Simulation summary

La2BiSe (space group R-3m) by r2SCAN+rVV10 → V/N 32.1 Å³/atom
ScPuS3 (space group Pnma) by r²SCAN → V/N 21.9 Å³/atom
Ti3Rh2Si3 (space group Cmcm) by r²SCAN → V/N 14.7 Å³/atom
YMg9Zn2 (space group I41/amd) by r²SCAN → V/N 21.8 Å³/atom
C16H24N6O8 (space group P-1) by r2SCAN+rVV10 → V/N 8.3 Å³/atom
Ce11Ni4In9 (space group Cmmm) by r²SCAN → V/N 25.8 Å³/atom
MgCr6P4 (space group P-6m2) by r²SCAN → V/N 13.9 Å³/atom
Tl2Co3ScF12 (space group C2/m) by r2SCAN+U → V/N 16.1 Å³/atom
K3PtP2 (space group C2/c) by r2SCAN+rVV10 → V/N 28.4 Å³/atom
Sr8Pt2Au3 (space group Cmmm) by r²SCAN → V/N 32.4 Å³/atom
C4H7NO6P2S2 (space group P-1) by r2SCAN+rVV10 → V/N 10.5 Å³/atom; vs expt.: volume = 10.68 Å³/atom (193 K, diffraction)
Cu2RuO5 (space group C2/m) by r2SCAN+U → V/N 13.3 Å³/atom
LiRaP (space group Pnma) by r2SCAN+rVV10 → V/N 27.4 Å³/atom
Y3Zn2Al9 (space group Immm) by r²SCAN → V/N 18.9 Å³/atom
Ni6RuPt (space group P4/mmm) by r²SCAN → V/N 11.8 Å³/atom
YPtZn2Al (space group Imm2) by r²SCAN → V/N 18.2 Å³/atom
Sc2Cu2Ga (space group Immm) by r²SCAN → V/N 16.8 Å³/atom
KThReN4 (space group P21/m) by r²SCAN → V/N 20.7 Å³/atom
Ta3Nb4Au2 (space group C2/m) by r²SCAN → V/N 17.8 Å³/atom
NiPtZn3 (space group C2/c) by r²SCAN → V/N 13.1 Å³/atom
Sc6TeSe3S2 (space group C2/m) by r²SCAN → V/N 20.4 Å³/atom
lanthanum aluminum germanide (space group P63/mmc) by r²SCAN → V/N 23.7 Å³/atom; vs expt.: LaAlGe (I41md): volume = 23.23 Å³/atom (diffraction)
Y2CoP (space group P21/m) by r²SCAN → V/N 20.6 Å³/atom
Cs3Na3MnCl8 (space group R-3m) by r2SCAN+U+rVV10 → V/N 30.3 Å³/atom
Mg3Cu2 (space group P-3m1) by r²SCAN → V/N 18.0 Å³/atom
La4Ga2Ge5 (space group P2/m) by r²SCAN → V/N 24.5 Å³/atom
Ti6RhGe2 (space group P-62m) by r²SCAN → V/N 16.2 Å³/atom
CsBiCuBr6 (space group P1) by r2SCAN+U+rVV10 → V/N 33.3 Å³/atom
CaWF5 (space group P21/c) by r2SCAN+U → V/N 15.5 Å³/atom
SiNCl (space group Pca21) by r2SCAN+rVV10 → V/N 17.4 Å³/atom
C4H6Mn2O6 (space group P21/c) by r2SCAN+U+rVV10 → V/N 9.5 Å³/atom; vs expt.: volume = 9.60 Å³/atom (120 K, diffraction)
TmIr2 (space group Fd-3m) by r²SCAN → V/N 17.4 Å³/atom; vs expt.: volume = 17.42 Å³/atom (diffraction)